DFT results

In4PAs3 [R3m]
functional: PET-OMat-S+D3(BJ) (machine-learned potential)
shear modulus (Hill average): 26.58 GPa
Young's modulus (Hill average): 68.76 GPa
elastic constant C11: 97.03 GPa
elastic constant C12: 37.34 GPa
elastic constant C13: 31.57 GPa
elastic constant C33: 104.6 GPa

SnGeSi2O8 [Pm], under biaxial strain of -2% in the (010) plane
functional: DFT (r2SCAN)
computed band gap: 3.01 eV

Ta5N6 [P6_3/mcm], ε_[11-20] = -0.8%, uniaxial
functional: DFT-PBE
lattice constant c: 10.47 Å
density: 13.38 g/cm³
mean distance to the nearest neighbour: 2.150 Å
shortest distance from Ta to its first shell of neighbours: 2.136 Å
longest distance from Ta to its first shell of neighbours: 2.206 Å
mean transverse strain: 0.203 %
experimental value: unstrained Ta5N6 (P63/mcm): a = 5.176, c = 10.353 Å (diffraction)

Fe2Co3Ni3 [P-4m2], under biaxial strain of -2% in the (001) plane
functional: DFT-PBE
strain normal to the (001) plane: 2.389 %